PBEsol predicts that LaScPt2Zn [I-4m2] (+3% biaxial strain in the (001) plane, other dimensions held) has a density of states within about 0.2 eV of the Fermi level of 0.749 states/eV per atom, an energy relative to the unstrained cell of 24.34 meV/atom and a mean in-plane stress, positive in tension of 5.987 GPa. MACE-MPA-0 (machine-learned potential) gives CaGeN [P4/nmm] (+3% uniaxial strain along [001], other dimensions held) (remark: without LO-TO splitting) a highest zone-center phonon of 701 cm⁻¹. r2SCAN predicts that AgNaBeSiSe<sub>4</sub> [No. 82] has a lowest optical phonon at the zone centre (negative if imaginary) of 41.77 cm⁻¹, a mean electronic relative permittivity of 5.894, a long-wavelength refractive index (mean over directions) of 2.428 and a birefringence (extraordinary less ordinary index) of -0.126. TASK gives TaW<sub>2</sub> [No. 63] (same cell size and shape as W<sub>2</sub>Mo) a density of states within about 0.2 eV of the Fermi level of 0.363 states/eV per atom. PBEsol predicts that Föppl-structure lithium peroxide ((0001)-plane biaxial strain: +0.8%) (remark: without LO-TO splitting) has a highest zone-center phonon of 829 cm⁻¹. Measurements on unstrained LiO (P63/mmc) find a highest zone-centre phonon of 788 cm⁻¹ (powder, Raman). HSE06 gives CoSrO<sub>6</sub>Br [No. 149] (-0.5% uniaxial strain parallel to [0001]) a calculated smallest direct gap of 3.128 eV. WC predicts that CaHOF [No. 160] ((0001)-plane biaxial strain: +0.8%) has a calculated band gap of 5.02 eV. PBEsol gives MnGa2In6 [P-62m] (remark: doubtful: it relaxed to a cell whose proportions differ from the given one's by over 8%) a magnetic moment of 0.32 μB per atom. PBEsol predicts that Ga5P2As3 [I-4m2] has a formation energy of -0.34 eV per atom. SCAN+rVV10 predicts that BiLi<sub>2</sub>RbCl<sub>6</sub> [No. 148] has a volume of 29.0 Å³ per atom. r2SCAN+rVV10 predicts that H<sub>6</sub>O<sub>2</sub>ICl [No. 160] (remark: doubtful: it relaxed to a cell whose proportions differ from the given one's by over 8%) has a calculated smallest direct gap of 5.135 eV. HSE06 predicts that Li<sub>2</sub>KRbSe<sub>2</sub> [No. 99] has a calculated band gap of 3.36 eV.